First-principles data

TaWN2 (Pmm2, #25)
functional: GGA-PBEsol
density of electronic states g(E) within roughly 0.2 eV on either side of the Fermi level: 0.388 states/eV per atom

Gd2AuBi4 (P-4m2, #115)
functional: GGA-PBEsol
density of electronic states g(E) within roughly 0.2 eV on either side of the Fermi level: 0.615 states/eV per atom
electron spin polarization in an energy window around E_F: -17.79 %
maximum site-projected spin moment: 6.740 μB

Ti3Ga (P4/mmm, #123)
functional: revPBE
density of electronic states g(E) within roughly 0.2 eV on either side of the Fermi level: 1.355 states/eV per atom
⟨v_F⟩: 2.515 10⁵ m/s

Ag7In3 (P3m1, #156), (0001) plane strained biaxially by -2.25%, remaining dimensions unchanged
functional: r2SCAN+rVV10
density of electronic states g(E) within roughly 0.2 eV on either side of the Fermi level: 0.305 states/eV per atom

Fe2Co2Ni (R3m, #160), uniaxial strain ∥ [11-20]: +1.5%, transverse dimensions constant
functional: GGA-PBEsol
remark: doubtful
density of electronic states g(E) within roughly 0.2 eV on either side of the Fermi level: 1.036 states/eV per atom

ZrSeTe, sheet
functional: PBE+SOC
density of electronic states g(E) within roughly 0.2 eV on either side of the Fermi level: 0.271 states/eV per atom

β-FeB, -0.8% biaxial strain parallel to (001)
functional: GGA-PBEsol
density of electronic states g(E) within roughly 0.2 eV on either side of the Fermi level: 0.789 states/eV per atom
electron spin polarization in an energy window around E_F: -75.35 %
maximum site-projected spin moment: 1.175 μB
strain-induced change in total energy: 1.845 meV per atom
average in-plane stress (tensile positive): -4.358 GPa
measured: unstrained FeB (Pnma): ordered moment 1.1 μB (for Fe, 4 K, magnetisation)

TiNbCN (R3m, #160)
functional: DFT-LDA
density of electronic states g(E) within roughly 0.2 eV on either side of the Fermi level: 0.333 states/eV per atom

LiAg2Tl (I4/mmm, #139)
functional: r2SCAN meta-GGA
density of electronic states g(E) within roughly 0.2 eV on either side of the Fermi level: 0.302 states/eV per atom

Co5Ru3 (P-6m2, #187)
functional: PW91
density of electronic states g(E) within roughly 0.2 eV on either side of the Fermi level: 1.063 states/eV per atom
electron spin polarization in an energy window around E_F: -45.04 %
maximum site-projected spin moment: 1.713 μB

RuCoNiSi6 (P3m1, #156), ε_[1-100] = +2%, uniaxial
functional: GGA-PBE
density of electronic states g(E) within roughly 0.2 eV on either side of the Fermi level: 0.349 states/eV per atom

LaPbAlNbO6 (F-43m, #216), +1% biaxial strain parallel to (111)
functional: vdW-DF-cx
density of electronic states g(E) within roughly 0.2 eV on either side of the Fermi level: 0.503 states/eV per atom

MnCoNi6 (P4/mmm, #123)
functional: GGA-PBE
density of electronic states g(E) within roughly 0.2 eV on either side of the Fermi level: 1.158 states/eV per atom
electron spin polarization in an energy window around E_F: -66.11 %
maximum site-projected spin moment: 3.375 μB

ZnNiPCl (I-4m2, #119)
functional: r2SCAN meta-GGA
density of electronic states g(E) within roughly 0.2 eV on either side of the Fermi level: 0.542 states/eV per atom

Pt3CoGeSi3 (Pm, #6), -1% biaxial strain parallel to (001)
functional: r2SCAN meta-GGA
density of electronic states g(E) within roughly 0.2 eV on either side of the Fermi level: 0.272 states/eV per atom
strain-induced change in total energy: 3.037 meV per atom
average in-plane stress (tensile positive): -3.276 GPa

BaSrIrO4 (I4mm), -3% biaxial strain in the (001) plane
functional: GGA-PBEsol
density of electronic states g(E) within roughly 0.2 eV on either side of the Fermi level: 0.494 states/eV per atom
average in-plane stress (tensile positive): -12.26 GPa